Calculated properties

We ran PET-MAD-S 1.6 (machine-learned potential) on Pb₈SSe₃Te₄ (C2/m, no. 12) and found that its energy of formation is -0.59 eV per atom.

We ran MACE-MPA-0 (machine-learned potential) on NbCo2Cu (P3m1) and found that its bulk modulus is 141 GPa.

When NbNi₄ (I4/m, no. 87) is calculated with MACE-MPA-0 (machine-learned potential), the bulk modulus is 208 GPa.

We ran DFT-PBEsol on Cu₂LaSb₄Y (P4mm, no. 99) (under uniaxial strain of +2.4% in the [100] direction) and found that its volume is 23.1 Å³ per atom.

We ran DFT-PBEsol on NiPd (R-3m, no. 166) ((0001) biaxial strain, ε = +1.5%) (remark: doubtful: it includes the strain energy of another functional's geometry) and found that its energy relative to the unstrained cell is 20.10 meV/atom.

We ran DFT-PBEsol on Mn₂Sb₃Sr₂Zn (I4mm, no. 107) and found that its volume is 25.5 Å³ per atom.

We ran rev-vdW-DF2 on CoFeSeTe (Pmm2, no. 25) ((001) biaxial strain, ε = -2.25%) and found that its lattice constant a is 3.631 Å, its lattice constant b is 3.639 Å, its lattice constant c is 5.764 Å, its density is 7.006 g/cm³, its mean distance to the nearest neighbour is 2.329 Å and its shortest distance from Te to its first shell of neighbours is 2.460 Å.

When wurtzite SeZn (P6₃mc, no. 186) ((0001) biaxial strain, ε = -1%) is calculated with HSE06@PBE, the calculated band gap is 2.44 eV. Experiment gives unstrained SeZn (wurtzite, P63mc) a band gap of 2.8 eV.

When NiCu4Al7 (Pmmm) is calculated with DFT (LDA) (remark: doubtful: it includes the strain energy of another functional's geometry), the energy of formation is -0.15 eV per atom.

When GeSi5C5Sn (R3) (-1% biaxial strain in the (0001) plane) is calculated with DFT-PBE, the hole mass (harmonic mean over directions) is 0.586 m_e, the energy relative to the unstrained cell is 3.653 meV/atom and the mean in-plane stress, positive in tension is -4.544 GPa.

We ran PBEsol+D3(BJ) on ordered Sn₀.₅Si₀.₅O₂ (P6₃, no. 173) and found that its calculated smallest direct gap is 2.987 eV.

We ran DFT (LDA) on ordered MoSe₁.₅Te₀.₅ (P3m1, no. 156) and found that its calculated band gap is 0.55 eV. In experiments on MoSe1.5Te0.5 (alloy, P63/mmc), the optical gap is 1.42 eV (1 layer, photoluminescence peak).

When MoTi (Cmmm, no. 65) is calculated with DFT-PBE, the volume is 16.0 Å³ per atom.

When InLi₃ (Pm-3m, no. 221) is calculated with DFT-PBE, the volume is 19.0 Å³ per atom.

When CuPt-ordered InP₀.₅As₀.₅ (R3m, no. 160) is calculated with hybrid DFT (HSE06), the calculated band gap is 0.91 eV.

We ran DFT-PBE on C₃Si₂Zr (P3m1, no. 156) (in the TiSi₂C₃ lattice) and found that its mean electron mass is 0.54 electron masses.

We ran DFT-PBE on Cs3RbCl4 (Cmmm) (remark: without LO-TO splitting) and found that its top optical phonon is 140 cm⁻¹.

We ran DFT-PBEsol on BaO₆SrZr₂ (Amm2, no. 38) ((100) biaxial strain, ε = -1.5%) and found that its longest distance from O to its first shell of neighbours is 2.118 Å and its strain normal to the (100) plane is 0.761 %.

We ran r2SCAN+rVV10 on CuAu-I Ga₀.₅Al₀.₅As and found that its bulk modulus is 76 GPa.

We ran DFT-PBEsol on TiV₂W (Fm-3m, no. 225) (in the V₂WMo lattice) and found that its mean distance to the nearest neighbour is 2.633 Å and its mean distance from the Ti site to its 8 nearest neighbours is 2.633 Å.

We ran DFT (r2SCAN) on CoLiNbZr (Pmm2, no. 25) and found that its density of states within about 0.2 eV of the Fermi level is 0.862 states/eV per atom.

When La₂Na₂O₁₀Si₃ (I4/mmm, no. 139) ((001) biaxial strain, ε = -2.4%) is calculated with DFT (r2SCAN), the strain normal to the (001) plane is 2.108 %.

When HfLa₄O₁₂Zr₂ (R-3, no. 148) (under uniaxial strain of +1% in the [11-20] direction) is calculated with DFT-PBE, the calculated smallest direct gap is 3.997 eV.

We ran MACE-MPA-0 (machine-learned potential) on Al6PAs5 (P3m1) and found that its shear modulus (Hill average) is 35.18 GPa, its Young's modulus (Hill average) is 92.85 GPa, its elastic constant C11 is 133.1 GPa, its elastic constant C12 is 66.12 GPa, its elastic constant C13 is 52.88 GPa and its elastic constant C33 is 163.3 GPa.

We ran DFT-PBEsol on CGeSiSn (Pmm2, no. 25) and found that its lattice constant a is 3.239 Å, its lattice constant b is 3.966 Å, its lattice constant c is 5.554 Å, its density is 5.386 g/cm³ and its mean distance to the nearest neighbour is 2.114 Å.

When AgAu₂Bi (F-43m, no. 216) (in the AgAu₂Sn lattice) is calculated with DFT-PBEsol, the density of states within about 0.2 eV of the Fermi level is 0.393 states/eV per atom and the mean Fermi velocity is 9.849 10⁵ m/s.

When ScGaNb2O8 (C222) is calculated with DFT (r2SCAN) (remark: doubtful), the mean electron mass is 0.53 electron masses.

We ran DFT (r2SCAN) on Au₃RbS₂ (C2/m, no. 12) (under uniaxial strain of -2.25% in the [010] direction) and found that its volume is 27.6 Å³ per atom.

We ran DFT (r2SCAN) on BCl₂O₃RbZn₂ (R32, no. 155) and found that its density is 2.939 g/cm³, its mean distance to the nearest neighbour is 1.912 Å, its lattice constant a is 4.982 Å, its lattice constant c is 27.28 Å and its mean distance from the Cl site to its first shell of neighbours is 2.256 Å. When BCl2O3RbZn2 (R32) is measured, a = 4.961, c = 27.221 Å (single crystal, 293 K, single-crystal X-ray diffraction).

When BN (P-6m2, no. 187) is calculated with rVV10, the lattice constant a is 2.516 Å, the lattice constant c is 6.628 Å, the density is 2.268 g/cm³, the mean distance to the nearest neighbour is 1.453 Å and the shortest distance from B to another atom is 1.453 Å. In the lab, it shows a = 2.504, c = 6.674 Å (α-BN, graphite type). In the lab, BN (phase not stated) shows a density of 2.25 g/cm³ (300 K).

We ran PBE+U on As₄Mn₃O₁₆Sn (Pm, no. 6) and found that its net moment is 0.54 μB per atom.

When NiTa2O6 (P42/mnm) (spins alternating (001) planes) is calculated with revTPSS, the net moment is 0.00 μB per atom.